Simulation summary

## WTeO, sheet
HSE06 results
computed smallest valence-to-conduction band gap at the same k-point: 1.267 eV

## Mo3 Re1 S8 [P6̄m2], ε_biax = +3% in the (0001) plane
PBE results
maximum spin magnetic moment on a single atom: 0.470 μ_B

## rock-salt ScN, uniaxial strain ∥ [110]: -3.6%
RPBE results
cell volume per atom: 11.5 A^3/atom
experiment: unstrained ScN (Fm-3m): volume = 11.39 Å³/atom (diffraction)

## Co1 Si1 V1 [F4̄3m]
LDA results
cell volume per atom: 12.6 A^3/atom
experiment: Co1 Si1 V1 (Pnma): volume = 12.23 Å³/atom (293 K, diffraction)

## Co6 Fe1 [R3̄m], +1.5% biaxial strain parallel to (0001), zero out-of-plane strain
PET-OMat-S (machine-learned potential) results
elastic strain energy: 6.623 meV per atom
average in-plane normal stress (+ tensile, − compressive): 6.229 GPa

## double perovskite Ba₂CaWO₆ [Fm3̄m], +1.6% biaxial strain parallel to (001), zero out-of-plane strain
LDA results
computed bandgap: 2.67 eV
experiment: unstrained Ba2CaWO6 (I4/m): band gap = 3.6 eV (powder, diffuse reflectance)

## ClF3 [Cmc21]
rev-vdW-DF2 results
remark: doubtful
electron effective mass: 4.24 m₀

## O4 Ti1 W1 [Pnc2], uniaxial strain ∥ [100]: -1.6%
PET-OMAD-S (machine-learned potential) results
elastic strain energy: 2.081 meV per atom
uniaxial stress (tension positive): -3.865 GPa

## HgVF4 [I41md]
PBE+U results
cell volume per atom: 16.1 A^3/atom

## W2MoCrN4 [P-3m1]
PBEsol results
remark: doubtful
cell volume per atom: 9.5 A^3/atom

## Ag1 In1 [P6̄m2], uniaxial strain ∥ [112̄0]: +2%
PBEsol results
computed bandgap: 0.00 eV

## marcasite-type NiSb₂
TPSS results
near-Fermi-level density of states (DOS, window half-width ≈ 0.2 eV): 0.409 states/eV per atom

## Fe3SSe2 [Cmcm], on the lattice of Cu3SSe2
HSE06 results
maximum spin magnetic moment on a single atom: 3.250 μ_B

## rutile SnO₂
PBEsol results
frequency of the lowest Γ-point optical mode (negative values denote imaginary frequencies): 102.1 cm⁻¹

## AuCu3-type ScIn₃
PBEsol results
bulk modulus: 65 GPa

## LiZrS2 [R3m]
PBEsol results
near-Fermi-level density of states (DOS, window half-width ≈ 0.2 eV): 0.381 states/eV per atom
average vF: 5.165 10⁵ m/s

## InGaPSb [R3m]
MACE-MPA-0 (machine-learned potential) results
frequency of the lowest Γ-point optical mode (negative values denote imaginary frequencies): 47.41 cm⁻¹

## Li1 Na1 S2 [P3m1]
MACE-MPA-0+D3(BJ) (machine-learned potential) results
formation energy: -0.99 eV per atom

## MnFe3 [P4/mmm]
PBE results
near-Fermi-level density of states (DOS, window half-width ≈ 0.2 eV): 0.979 states/eV per atom
average vF: 2.607 10⁵ m/s
spin polarisation in the vicinity of the Fermi level: 42.64 %
maximum spin magnetic moment on a single atom: 2.389 μ_B

## C5 Ge1 Si4 Sn2 [P3m1]
r²SCAN results
near-Fermi-level density of states (DOS, window half-width ≈ 0.4 eV): 0.139 states/eV per atom

## fluorite-type MgF₂, uniaxial strain ∥ [110]: -1%
GW (G0W0@PBE) results
computed smallest valence-to-conduction band gap at the same k-point: 10.71 eV
experiment: unstrained MgF2 (P42/mnm): band gap = 12.2 eV

## Ag5InSnSb [Pmm2], +1.5% biaxial strain in the (001) plane
PW91 results
cell volume per atom: 21.2 A^3/atom

## cubic BaTiO3 [Pm-3m], -2.4% biaxial strain in the (001) plane
PBEsol results
theoretical density: 6.374 g/cm3
avg. NN distance rNN: 2.115 Å
shortest bond length from Ba to its first coordination sphere: 2.741 Å
longest Ba bond length in the first coordination shell: 2.800 Å
strain along the (001) plane normal: 1.773 %
experiment: unstrained BaTiO3 (cubic, Pm-3m): density = 6.017 g/cm³ (above 393 K)

## Al1 Ga3 Sb4 [P4̄3m], uniaxial strain ∥ [111]: -1.2%
PBE results
cell volume per atom: 29.9 A^3/atom